With r2SCAN meta-GGA, we obtain for Nb5W4Mn (P4/mmm) a formation energy per atom of 0.00 eV atom⁻¹. With r2SCAN meta-GGA, we obtain for Sb2(SO4)3 (P21/c) a formation energy per atom of -1.38 eV atom⁻¹. When it is measured, the formation enthalpy is -2402.5 kJ/mol (298 K). Calculations on V2O3 (C2/c) with r²SCAN+U yield a formation energy per atom of -2.52 eV atom⁻¹. Experimentally, V2O3 (R-3c) has a formation enthalpy of -1219 kJ/mol (298 K, Kubaschewski thermochemical tables). With r2SCAN meta-GGA, we obtain for SrRh2Al2 (P4/nmm) a formation energy per atom of -0.79 eV atom⁻¹. With r2SCAN meta-GGA, we obtain for Ba3Zn4Ga2 (C2/m) a formation energy per atom of -0.31 eV atom⁻¹. With r2SCAN meta-GGA, we obtain for VCo5 (Cmmm) a formation energy per atom of 0.00 eV atom⁻¹. Calculations on ScAlGe2 (I4/mmm) with r2SCAN meta-GGA yield a formation energy per atom of -0.38 eV atom⁻¹. With r2SCAN meta-GGA, we obtain for Na6ZrO5 (I4mm) a formation energy per atom of -2.07 eV atom⁻¹. Calculations on IrIn2Sn (Cmcm) with r2SCAN meta-GGA yield a formation energy per atom of -0.17 eV atom⁻¹. With r2SCAN meta-GGA, we obtain for Y2Pd5Cu5 (Pmmm) a formation energy per atom of -0.45 eV atom⁻¹. Calculations on Y2CuGe2O8 (Cm) with r²SCAN+U yield a formation energy per atom of -2.62 eV atom⁻¹. With r2SCAN meta-GGA, we obtain for TiMn2 (P63/mmc) a formation energy per atom of -0.13 eV atom⁻¹. When it is measured, the formation enthalpy is -86.75 kJ/mol (298 K, drop calorimetry).